PET-OMat-S (machine-learned potential) gives Ge1 Ni1 Pt1 Si1 (Pm, monoclinic) ((100) in-plane biaxial strain of +3%, no out-of-plane cell relaxation) an energy relative to the unstrained cell of 21.87 meV/atom and a mean in-plane stress, positive in tension of 7.353 GPa.
DFT (PBE) predicts that Bi1 Hf2 Li1 O6 (P4/mmm, tetragonal) (remark: doubtful) has a hole mass (harmonic mean over directions) of 1.745 m_e.
PW91 gives Ge1 Mn3 (Pm-3m, cubic) (remark: doubtful) a largest spin moment on one atom of 1.706 μB. Experimentally, it has an ordered moment of 0.87 μB (powder, for Mn, saturation magnetisation per Mn).
PET-OMat-S (machine-learned potential) gives YBiSbO4Br (I4/mmm) (+1.5% biaxial strain in the (001) plane, other dimensions held) (remark: without LO-TO splitting) a highest zone-center phonon frequency of 522 cm⁻¹.
r2SCAN+rVV10 gives Cr1 Hf1 N2 (P-6m2, hexagonal) (remark: doubtful: it includes the strain energy of another functional's geometry) a formation energy of -1.11 eV per atom.
DFT (PBE) predicts that Hf1 O6 Pb1 Sr1 Ti1 (F-43m, cubic) has a density of 7.724 g/cm³, a mean distance to the nearest neighbour of 2.162 Å, a lattice constant a of 8.096 Å and a mean distance from the Pb site to its 12 nearest neighbours of 2.863 Å.
PW91 gives Fe1 Pd1 (Pm-3m, cubic) (remark: not the ground state) a density of states within about 0.2 eV of the Fermi level of 1.371 states/eV per atom, a mean Fermi velocity of 2.955 10⁵ m/s, a spin polarisation near the Fermi level of -83.43 % and a largest spin moment on one atom of 3.021 μB. Experimentally, Fe1 Pd1 (CuAuI type, P4/mmm) has an ordered moment of 2.85 μB (for Fe).
DFT-LDA predicts that W4NbC5 (I4/mmm) has a theoretical band gap of 0.00 eV.
DFT (PBE) gives Ga1 In1 Se4 Tl2 (I-42m, tetragonal) (uniaxial [001] strain of +4.5%) (remark: doubtful) a mean electronic relative permittivity of 8.930 and a long-wavelength refractive index (mean over directions) of 2.988.
DFT (PBE) gives MnNiAs2 (P-3m1) (remark: not the ground state) a volume of 15.0 Å³ per atom.
revPBE gives TiNbCo4 (F-43m) (remark: doubtful: the cell isn't fully relaxed) a volume of 12.7 Å³ per atom.
PBE+D3(BJ) predicts that ZrPtSe4 (P2/c) (+1% biaxial strain in the (100) plane) has a lowest optical phonon at the zone centre (negative if imaginary) of -45.63 cm⁻¹.